* monoclinic LiCdZnInS4 (space group P2/m, No. 10): HSE06+D3 volume 21.7 Å3/atom
* orthorhombic BaIrSn2 (space group Cmcm, No. 63): rev-vdW-DF2 volume 26.4 Å3/atom
* rhombohedral Ba8AuTa15O24(PO4)16 (space group R3, No. 146): r2SCAN volume 13.7 Å3/atom
* GdSnI8O23F (space group P1): r²SCAN+rVV10 volume 16.2 Å3/atom
* Li4Sr2CaSi2N6 (space group C2/m): HSEsol volume 11.6 Å3/atom
* orthorhombic YFeNi4 (space group Cmmm, No. 65): r2SCAN volume 13.6 Å3/atom
* tetragonal TiV2Tc2 (space group P4/mmm, No. 123): r2SCAN volume 14.0 Å3/atom
* tetragonal CaV2O6 (space group I4/mmm, No. 139): r²SCAN+rVV10 volume 12.2 Å3/atom
* tetragonal BiFeO3 (space group P4mm, No. 99): r²SCAN+U+rVV10 volume 13.1 Å3/atom; vs expt.: BiFeO3 (R3c): volume 12.47 Å³/atom (295 K, diffraction)
* CaH2 (space group Fm-3m): r2SCAN volume 13.2 Å3/atom; vs expt.: CaH2 (Pnma): volume 12.23 Å³/atom (293 K, diffraction)
* CaMgTe2 (space group Pnma): r²SCAN+rVV10 volume 29.0 Å3/atom
* triclinic Cs8Zr4Ti12O35Te (space group P1, No. 1): r2SCAN volume 18.3 Å3/atom
* rhombohedral CuTe (space group R-3m, No. 166): r²SCAN+D4 volume 24.1 Å3/atom; vs expt.: CuTe (Pmmn): volume 21.37 Å³/atom (diffraction)
* spinel Ni2GeO4: r²SCAN+U+rVV10 volume 9.9 Å3/atom
* tetragonal Ba2Cu3O6 (space group P4212, No. 90): r2SCAN volume 15.4 Å3/atom
* Lu4Sc2Hf4C8Bi (space group P2/m): r2SCAN volume 16.1 Å3/atom